Calculated properties

Within WC, NiAs-type TiAs in P63/mmc is found to have an atomic volume of 17.4 Å³/atom.
Experimentally, unstrained ZnS (F-43m) has a volume of 19.78 Å³/atom (diffraction). zinc blende ZnS in F4̄3m, cubic ((001) plane strained biaxially by +2%) was studied in Stillinger-Weber (force field), where its atomic volume equals 20.0 Å³/atom.
Within GGA-PBE, Nb2IrCu in Pmm2 is found to have an atomic volume of 15.8 Å³/atom.
In the lab, unstrained SiC (F-43m) shows a volume of 10.35 Å³/atom (diffraction). Within EDIP (force field), 3C-silicon carbide in F4̄3m, cubic (uniaxial strain ε = +1.2% along [110]) is found to have an atomic volume of 10.4 Å³/atom.
Within DFT-LDA, cubic gallium antimonide (P = 0.5 GPa) is found to have an atomic volume of 27.9 Å³/atom.
In experiments on unstrained Na2Te (Fm-3m), the volume is 32.60 Å³/atom (diffraction). Within DFT-LDA, antifluorite sodium telluride (uniaxial strain ε = -2% along [001]) is found to have an atomic volume of 30.2 Å³/atom.
BeTe in F-43m (-2% uniaxial strain along [111]) was studied in CHGNet 0.3.0 (machine-learned potential), where its atomic volume equals 22.3 Å³/atom.
Within GGA-PBE, AlInP₂ in P4̄m2, tetragonal (uniaxial strain ε = -0.8% along [110]) is found to have an atomic volume of 23.3 Å³/atom.
Rb2ClF in P4/mmm was studied in PET-OMAD-S (machine-learned potential), where its atomic volume equals 29.8 Å³/atom.
Within r²SCAN, cubic perovskite CsCaF3 in Pm-3m (at 6 GPa) is found to have an atomic volume of 17.0 Å³/atom.
When PbSe (Fm-3m) at ambient pressure is measured, the volume is 28.71 Å³/atom (diffraction). clausthalite (lead selenide) (P = 2 GPa) was studied in GGA-PBE, where its atomic volume equals 28.8 Å³/atom.
In experiments on unstrained BP (F-43m), the volume is 11.68 Å³/atom (diffraction). c-boron phosphide (uniaxial strain ε = -3% along [111]) was studied in GFN1-xTB (tight binding), where its atomic volume equals 11.7 Å³/atom.
C₂NbTa in P4/mmm, tetragonal was studied in r²SCAN, where its atomic volume equals 11.2 Å³/atom.
LuN₂ in Fm3̄m, cubic was studied in PET-OMat-S (machine-learned potential), where its atomic volume equals 12.8 Å³/atom.
Experiment gives unstrained ZrN (Fm-3m) a volume of 11.99 Å³/atom (diffraction). Within PET-OMAD-S (machine-learned potential), rock salt zirconium nitride (uniaxial strain ε = +1.5% along [110]) is found to have an atomic volume of 11.9 Å³/atom.
C₂SiTi in P4̄m2, tetragonal was studied in DFT-LDA, where its atomic volume equals 11.4 Å³/atom.
Within MEAM (force field), Cu3Au-type Cu₃Pt (P = 12 GPa) is found to have an atomic volume of 11.9 Å³/atom.
WTaC2 in P3m1 was studied in r²SCAN, where its atomic volume equals 13.3 Å³/atom.
When unstrained Sc (P63/mmc) is measured, the volume is 24.81 Å³/atom (diffraction). alpha-scandium (uniaxial strain ε = -4.5% along [0001]) was studied in PET-OMAD-S (machine-learned potential), where its atomic volume equals 23.1 Å³/atom.
When Nb (Im-3m) at ambient pressure is measured, the volume is 17.98 Å³/atom (diffraction). Within DFT-LDA, niobium in Im3̄m, cubic (P = 5 GPa) is found to have an atomic volume of 16.9 Å³/atom.
C₂HfNb in P4/mmm, tetragonal (1:1 superlattice) was studied in PET-OMAD-S (machine-learned potential), where its atomic volume equals 11.6 Å³/atom.
Experiment gives In3Sc (Pm-3m) a volume of 22.18 Å³/atom (diffraction). Within GGA-PBEsol, AuCu3-type In₃Sc is found to have an atomic volume of 22.1 Å³/atom.
Experiment gives unstrained InP (F-43m) a volume of 25.41 Å³/atom (diffraction). Within rev-vdW-DF2, zinc-blende InP in F-43m (-3% uniaxial strain along [001]) is found to have an atomic volume of 26.2 Å³/atom.
Within PET-OMAD-S (machine-learned potential), GaAlN2 in P-4m2 is found to have an atomic volume of 10.9 Å³/atom.